{"compound": "CsSmSiS4", "space_group": "P212121, No. 19", "method": "r2SCAN+rVV10", "Cs 5p orbital occupancy per atom": 6.0, "centre of gravity of the occupied Cs 5p states with respect to the top of the valence band [eV]": -7.30, "Sm 5d orbital occupancy per atom": 1.7, "Si 3p orbital occupancy per atom": 2.2, "S 3p orbital occupancy per atom": 4.8, "centre of gravity of the occupied S 3p states with respect to the top of the valence band [eV]": -1.74}
{"compound": "EuAgAs", "space_group": "P63/mmc, No. 194", "method": "r²SCAN", "μ0M [T]": 1.15, "spin polarization P at the Fermi energy [%]": 100, "experimental value": "saturation moment per atom 2.25 μB (single crystal, in a saturating field, along c, 2 K, dc magnetization at 9 T)"}
{"compound": "perovskite FeTiO3", "space_group": "Pnma", "method": "r2SCAN+U shifted to the HSE06 gap", "index of refraction along a at a wavelength of 589 nm": 2.76, "b-axis refractive index at 589 nm": 2.68, "refractive index nc at 589 nm": 2.75, "experimental value": "FeTiO3 (ilmenite, R-3): refractive index 2.7 (at 589 nm, in the basal plane)"}
{"compound": "CsCeF4", "space_group": "Pnma", "method": "r2SCAN+U", "V/N [A^3/atom]": 17.8}